First-principles data

1. Ge3Sn2C3 in Fmm2: MACE-MPA-0 (machine-learned potential) (remark: without LO-TO splitting) highest zone-center phonon 488 cm⁻¹
2. PbSn4SeTe4 in I4/mmm: DFT (r2SCAN) (remark: without LO-TO splitting) highest zone-center phonon 120 cm⁻¹
3. Cu2O3Sr in Pmmn, -0.5% axial strain in the [001] direction: MACE-MPA-0 (machine-learned potential) (remark: without LO-TO splitting) highest zone-center phonon 562 cm⁻¹
4. Bi2CuGa3Se2 in P-4m2: hybrid DFT (HSE06) (remark: without LO-TO splitting) highest zone-center phonon 233 cm⁻¹
5. CrB-type BTa: hybrid DFT (HSE06) (remark: without LO-TO splitting) highest zone-center phonon 604 cm⁻¹
6. ordered Be2Zr0.5Ti0.5 in Immm, (001) plane strained biaxially by -1%: DFT-PBEsol (remark: without LO-TO splitting) highest zone-center phonon 633 cm⁻¹
7. CdZn4Se4Te in R3m, -0.8% biaxial strain in the (11-20) plane: Stillinger-Weber (force field) (remark: without LO-TO splitting) highest zone-center phonon 329 cm⁻¹
8. PdTi5 in Cmmm, +1% axial strain in the [100] direction: DFT (r2SCAN) (remark: without LO-TO splitting) highest zone-center phonon 272 cm⁻¹
9. ordered Si0.5Ge0.125Sn0.375 in Pmm2, at 1 GPa: DFT (r2SCAN) (remark: without LO-TO splitting) highest zone-center phonon 439 cm⁻¹
10. NbNi3 in Pmmn, (010) plane strained biaxially by +1.6%: DFT-PBEsol (remark: without LO-TO splitting) highest zone-center phonon 269 cm⁻¹
11. CuRuZr4 in P4/mmm: SevenNet-0 (machine-learned potential) (remark: without LO-TO splitting) highest zone-center phonon 144 cm⁻¹
12. Cs3SbTe3 in R3m: DFT (r2SCAN) (remark: without LO-TO splitting) highest zone-center phonon 169 cm⁻¹
13. Sn2PtS6 in P-3m1, on the lattice of Sn2PtSe6: rVV10 (remark: without LO-TO splitting) highest zone-center phonon 297 cm⁻¹
14. CuGaNb4 in I422: DFT (r2SCAN) (remark: without LO-TO splitting) highest zone-center phonon 285 cm⁻¹
15. Au2NiZn in P4/mmm: hybrid DFT (HSE06) (remark: without LO-TO splitting) highest zone-center phonon 197 cm⁻¹
16. AuNi2Pt3 in P4/mmm, at 7.5 GPa: DFT (r2SCAN) (remark: doubtful; without LO-TO splitting) highest zone-center phonon 259 cm⁻¹
17. WVS3Te in P3m1: rVV10 (remark: without LO-TO splitting) highest zone-center phonon 385 cm⁻¹
18. BC4CuN4 in P-43m, -1.5% axial strain in the [001] direction: DFT-PBEsol (remark: without LO-TO splitting) highest zone-center phonon 2267 cm⁻¹
19. YScO3 in Imma: DFT-PBEsol (remark: without LO-TO splitting) highest zone-center phonon 695 cm⁻¹
20. infinite-layer CaCuO2, -1.5% axial strain in the [110] direction: DFT-PBEsol (remark: without LO-TO splitting) highest zone-center phonon 623 cm⁻¹; vs expt.: CaCuO2 (infinite-layer, P4/mmm): highest zone-centre phonon = 573 cm⁻¹ (film, 300 K, infrared reflectivity)
21. C2CoLu in Amm2, shear strain of +0.75% between the [001] and [010] directions: PET-OMat-S (machine-learned potential) (remark: without LO-TO splitting) highest zone-center phonon 1329 cm⁻¹
22. Nb2Ta in C2/m, +1.5% uniaxial strain along [100]: MACE-MPA-0 (machine-learned potential) (remark: without LO-TO splitting) highest zone-center phonon 181 cm⁻¹
23. Pt3Cd in P4/mmm: hybrid DFT (HSE06) (remark: without LO-TO splitting) highest zone-center phonon 180 cm⁻¹
24. CdHg2S5SeZn3 in Cm, (001) plane strained biaxially by +1.2%: DFT-PBEsol (remark: without LO-TO splitting) highest zone-center phonon 312 cm⁻¹
25. AgCuO2 in C2/m: DFT-PBEsol (remark: without LO-TO splitting) highest zone-center phonon 588 cm⁻¹
26. BaNbO8P2 in C2/m, +2.25% [100] uniaxial strain, lateral dimensions fixed: MACE-MPA-0 (machine-learned potential) (remark: without LO-TO splitting) highest zone-center phonon 1101 cm⁻¹
27. CdHgZn2S4 in I-4: DFT (r2SCAN) (remark: without LO-TO splitting) highest zone-center phonon 316 cm⁻¹
28. L21 Co2GeMn: DFT (r2SCAN) (remark: without LO-TO splitting) highest zone-center phonon 283 cm⁻¹
29. C2Sc3 in P-3m1, at 15 GPa: DFT-PBEsol (remark: without LO-TO splitting) highest zone-center phonon 587 cm⁻¹
30. ordered Mo0.5W1.5Ta in P2/m: EAM (force field) (remark: without LO-TO splitting) highest zone-center phonon 239 cm⁻¹
31. Sb2Se5Sn in P1: rVV10 (remark: without LO-TO splitting) highest zone-center phonon 224 cm⁻¹
32. ordered Mg0.5Hg0.5F2 in P4/mmm: SevenNet-0 (machine-learned potential) (remark: without LO-TO splitting) highest zone-center phonon 405 cm⁻¹